Calculated properties

Crystal & Space group & System & Method & Remark & Result & expt. \\
\hline
tetragonal Cs$_{2}$MoOCl$_{5}$ & I4mm, tetragonal & - & PBEsol & - & K$_{0}$ 11 GPa & - \\
trigonal La$_{2}$Au & P$\bar{3}$m1, trigonal & - & PBEsol & - & electronic DOS in a window of about ±0.2 eV centered on the Fermi energy 0.978 states/eV per atom; Hill-averaged shear modulus G$_{H}$ 13.15 GPa; E$_{VRH}$ 34.72 GPa; elastic stiffness c11 46.06 GPa; elastic stiffness c12 15.36 GPa; elastic stiffness c13 26.18 GPa & - \\
SrCa2Ag2Zn & C2/m & - & r²SCAN & - & cell volume per atom 26 Å^3/atom & - \\
CsRbBr2F2 & I4mm & - & PBEsol & without LO-TO splitting & ω$_{max}$(Γ) 291 cm^-1 & - \\
rhombohedral SrAu$_{2}$Al & R$\bar{3}$m, rhombohedral & in the SrPt$_{2}$Al lattice & r²SCAN & - & electronic DOS in a window of about ±0.2 eV centered on the Fermi energy 0.458 states/eV per atom; average Fermi velocity 7.571 10⁵ m/s; intraband plasma frequency ω$_{p}$ (isotropic average) 6.368 eV; Drude plasma frequency for light polarized in the basal plane 7.569 eV; directionally averaged resistivity–mean free path product 11.27 10⁻¹⁶ Ω m²; resistivity–mean free path product in the basal plane 8.162 10⁻¹⁶ Ω m² & - \\
trigonal ordered WS$_{1.25}$Se$_{0.75}$ & P3m1, trigonal & P = 0.5 GPa & rVV10 & - & cell volume per atom 19 Å^3/atom & - \\
cubic MnCoNiZn & F$\bar{4}$3m, cubic & - & HISS & - & calculated band gap 0.0 eV & - \\
rhombohedral Ti$_{2}$YS & R3m, rhombohedral & - & AM05 & doubtful: it includes the strain energy of another functional's geometry & heat of formation -0.6 eV/atom & - \\
hexagonal Pd$_{6}$Ge$_{2}$Si & P$\bar{6}$2m, hexagonal & - & PBEsol & - & minimum optical phonon frequency ω$_{min}$ at the Γ point (imaginary modes negative) 63.11 cm^-1; phonon contribution to the basal-plane electrical resistivity at 300 K 18.97 micro-ohm cm; phonon-limited resistivity along the c axis at 300 K 15.11 micro-ohm cm; total EPC strength λ 0.291; 300 K electron mean free path 10.91 nm & - \\
cubic SrO$_{2}$ (strontium dioxide) & Pa$\bar{3}$, cubic & - & r²SCAN & without LO-TO splitting & ω$_{max}$(Γ) 881 cm^-1 & SrO2 (I4/mmm): highest zone-centre phonon 865 cm⁻¹ (powder, Raman) \\
orthorhombic ordered Sn$_{0.4}$Si$_{0.6}$ & Imm2, orthorhombic & - & r²SCAN & - & heat of formation 0.2 eV/atom & - \\
Ti2Pt2GeSi & R3m & - & PBEsol & - & m$_{e}$* 0.53 m_e & - \\
SeO2 & P42/mbc & -3% biaxial strain in the (001) plane & rVV10 & without LO-TO splitting & ω$_{max}$(Γ) 870 cm^-1 & - \\
rhombohedral TiSi$_{3}$C$_{4}$ & R3m, rhombohedral & - & MACE-MPA-0 (machine-learned potential) & - & cell volume per atom 11 Å^3/atom & - \\
SrCa2Se3 & P-3m1 & - & PET-OMat-S+D3(BJ) (machine-learned potential) & - & minimum optical phonon frequency ω$_{min}$ at the Γ point (imaginary modes negative) 88.11 cm^-1; Tr(κ$_{L}$)/3 at 300 K 8.451 W/m-K; κ$_{L}$ perpendicular to c at 300 K 8.548 W/m-K; lattice thermal conductivity in the c direction at 300 K 8.257 W/m-K; direction-averaged lattice contribution to the thermal conductivity at 300 K with every element isotopically pure 8.966 W/m-K & - \\
monoclinic SnS$_{2}$ (tin(IV) sulfide) & P2$_{1}$, monoclinic & - & r²SCAN & without LO-TO splitting & ω$_{max}$(Γ) 399 cm^-1 & SnS2 (P-3m1): highest zone-centre phonon 339 cm⁻¹ (single crystal, room-temperature far-infrared reflectivity) \\
SrInAgSe3 & Cmcm & - & r²SCAN & - & m$_{e}$* 0.11 m_e & - \\
rhombohedral PdHgF$_{6}$ & R$\bar{3}$, rhombohedral & in the NiHgF$_{6}$ lattice & HSE06 & - & calculated band gap 3.8 eV & - \\
monoclinic CaHfO$_{3}$ (calcium hafnium oxide) & C2/m, monoclinic & - & SevenNet-0+D3(BJ) (machine-learned potential) & - & cell volume per atom 14 Å^3/atom & - \\
orthorhombic YMoN$_{3}$ & Pmc2$_{1}$, orthorhombic & - & HSE06 & - & heat of formation -0.9 eV/atom & - \\
rhombohedral Sr$_{2}$Rh$_{3}$Sn & R$\bar{3}$m, rhombohedral & - & rev-vdW-DF2 & - & electronic DOS in a window of about ±0.2 eV centered on the Fermi energy 0.592 states/eV per atom & - \\
triclinic BaSrAgAuO$_{4}$ & P$\bar{1}$, triclinic & - & PBEsol & - & K$_{0}$ 85 GPa & - \\
hexagonal YPt$_{2}$Ga$_{3}$ & P6/mmm, hexagonal & - & PET-MAD-S 1.6 (machine-learned potential) & - & Hill-averaged shear modulus G$_{H}$ 52.76 GPa; E$_{VRH}$ 138.0 GPa; elastic stiffness c11 181.7 GPa; elastic stiffness c12 75.91 GPa; elastic stiffness c13 80.37 GPa; elastic stiffness c33 254.7 GPa & - \\
orthorhombic TaW$_{2}$Mo & Immm, orthorhombic & P = 16 GPa & LDA & - & cell volume per atom 15 Å^3/atom & - \\